First-principles data

ScPTe (Pmm2, orthorhombic)
functional: r²SCAN+rVV10
volume: 25 Å³/atom

C$_{12}$H$_{10}$N$_4$ (P2$_1$/c, monoclinic)
functional: r²SCAN+rVV10
volume: 10 Å³/atom

RuPdZnSn (Pmmm, orthorhombic)
functional: r2SCAN meta-GGA
volume: 15 Å³/atom

TlReBr$_6$ (C2/c, monoclinic)
functional: r²SCAN+rVV10
volume: 30 Å³/atom

Y$_2$Pd$_3$AuSi$_4$ (P$\bar{4}$m2, tetragonal)
functional: r2SCAN meta-GGA
volume: 17 Å³/atom

LaNiPdAl (P$\bar{3}$m1, trigonal)
functional: r2SCAN meta-GGA
volume: 20 Å³/atom

Cs$_4$Ge(P$_2$S$_6$)$_2$ (C2/c, monoclinic)
functional: r²SCAN+rVV10
volume: 29 Å³/atom
experimental value: volume = 29.64 Å³/atom (293 K, diffraction)

YGa4Al (Pmma)
functional: r2SCAN meta-GGA
volume: 18 Å³/atom

Ba$_3$LaHf$_2$O$_9$ (P$\bar{3}$m1, trigonal)
functional: r2SCAN meta-GGA
volume: 16 Å³/atom

Sr$_2$(PO$_4$)Cl (Pbcm, orthorhombic)
functional: r2SCAN meta-GGA
volume: 17 Å³/atom

MgVP$_2$O$_7$ (P2$_1$/c, monoclinic)
functional: r²SCAN+U
volume: 11 Å³/atom

YScAu2Ge2 (P3m1)
functional: r2SCAN meta-GGA
volume: 20 Å³/atom

Sr$_4$Rh$_9$Ga$_5$ (R$\bar{3}$m, rhombohedral)
functional: r2SCAN meta-GGA
volume: 18 Å³/atom

CaY$_3$Ru$_2$ (P4/mmm, tetragonal)
functional: r2SCAN meta-GGA
volume: 25 Å³/atom

CsBi(SO4)2 (R-3)
functional: r2SCAN meta-GGA
volume: 17 Å³/atom

SrYIO$_6$ (P$\bar{3}$1c, trigonal)
functional: r2SCAN meta-GGA
volume: 15 Å³/atom

Ca$_3$Co$_4$Si$_4$ (I$\bar{4}$3m, cubic)
functional: r2SCAN meta-GGA
volume: 16 Å³/atom

Rb$_2$SbF$_5$ (Cmcm, orthorhombic)
functional: r2SCAN meta-GGA
volume: 19 Å³/atom

MgHfIrAl (F$\bar{4}$3m, cubic)
functional: r2SCAN meta-GGA
volume: 16 Å³/atom

Zr5SnP2 (I4/mcm)
functional: r2SCAN meta-GGA
volume: 20 Å³/atom

ZrPt$_4$Zn$_3$ (Pmma, orthorhombic)
functional: r2SCAN meta-GGA
volume: 15 Å³/atom

C14H15NO (Pc)
functional: r²SCAN+rVV10
volume: 9 Å³/atom

C$_6$H$_5$O$_3$N (P2$_1$, monoclinic)
functional: r²SCAN+rVV10
volume: 9 Å³/atom
experimental value: volume = 10.30 Å³/atom (298 K, diffraction)

BaCa2Au4 (Immm)
functional: r2SCAN meta-GGA
volume: 27 Å³/atom

Sm$_2$Co$_5$Ga$_2$ (R$\bar{3}$m, rhombohedral)
functional: r2SCAN meta-GGA
volume: 15 Å³/atom

CrSbO4 (P21/c)
functional: r²SCAN+U
volume: 11 Å³/atom

Fe$_2$OF$_3$ (Imma, orthorhombic)
functional: r²SCAN+U
volume: 12 Å³/atom

Sc4GeC2As (P-6m2)
functional: r2SCAN meta-GGA
volume: 16 Å³/atom

Tl$_4$CaCdO$_8$ (R3m, rhombohedral)
functional: r2SCAN meta-GGA
volume: 15 Å³/atom

Cd2ScSbO6 (R3)
functional: r2SCAN meta-GGA
volume: 12 Å³/atom

FeNiPt$_2$ (P4/mmm, tetragonal)
functional: r2SCAN meta-GGA
volume: 14 Å³/atom

Nb$_8$Co$_2$PdSb$_4$ (I$\bar{4}$2m, tetragonal)
functional: r2SCAN meta-GGA
volume: 18 Å³/atom